Formula & Space group & Case & lab value & Functional & Remark & Result \\
\hline
Hf4Al2CN & P-3m1 & - & - & r2SCAN & - & density of states within about 0.2 eV of the Fermi level 0.348 states/eV per atom \\
ordered Hf$_{0.6}$Zr$_{0.4}$N & I4/mmm, No. 139 & +2.25% [100]/[001] shear strain & - & r2SCAN & - & density of states within about 0.2 eV of the Fermi level 0.298 states/eV per atom \\
Ta2WN3 & P-62m & - & - & PET-OMAD-S (machine-learned potential) & without LO-TO splitting & highest zone-center phonon frequency 702 cm⁻¹ \\
LaFe$_{3}$Pb$_{2}$ intermetallic & P6/mmm, No. 191 & P = 3 GPa & - & PBEsol & - & net magnetic moment 1.02 μB per atom \\
Ba4ScSbTa2O12 & P4/mmm & -1% uniaxial strain along [110] & - & PBEsol & - & density of states within about 0.4 eV of the Fermi level 0.134 states/eV per atom; energy relative to the unstrained cell 1.260 meV/atom; uniaxial stress, positive in tension -2.845 GPa \\
Hg2SeTe & R3m & on the lattice of Cd2SeTe & - & PBE0 & doubtful: the k-mesh, or the interpolation on it, may be too coarse & calculated band gap 0.45 eV \\
Mn2CoFe & P4/mmm & - & - & SevenNet-l3i5 (machine-learned potential) & doubtful: it relaxed to a cell whose proportions differ from the given one's by over 8% & volume 10.5 Å³ per atom \\
beta-N$_{4}$Sn$_{3}$ & P6$_{3}$/m, No. 176 & - & N4Sn3 (γ, spinel, Fd-3m): shear modulus 64 GPa (nanoindentation) & PET-MAD-S 1.6 (machine-learned potential) & - & shear modulus (Hill average) 34.20 GPa; Young's modulus (Hill average) 93.42 GPa; elastic constant C11 150.7 GPa; elastic constant C12 104.6 GPa; elastic constant C13 71.48 GPa; elastic constant C33 257.9 GPa \\
hcp Zn & P6$_{3}$/mmc, No. 194 & P = 15 GPa & Zn (P63/mmc) at ambient pressure: volume 15.21 Å³/atom (diffraction) & PBE & - & volume 12.9 Å³ per atom \\
Zr3InN4 & Pm-3m & - & - & LDA & - & density of states within about 0.2 eV of the Fermi level 0.299 states/eV per atom \\
ordered Sn$_{0.25}$Si$_{0.75}$O$_{2}$ & C2, No. 5 & - & - & LDA & - & volume 12.7 Å³ per atom \\
WC-type NNb & - & (0001) biaxial strain, ε = -2.4% & - & r2SCAN & - & density of states within about 0.2 eV of the Fermi level 0.075 states/eV per atom; energy relative to the unstrained cell 31.69 meV/atom; mean in-plane stress, positive in tension -20.26 GPa \\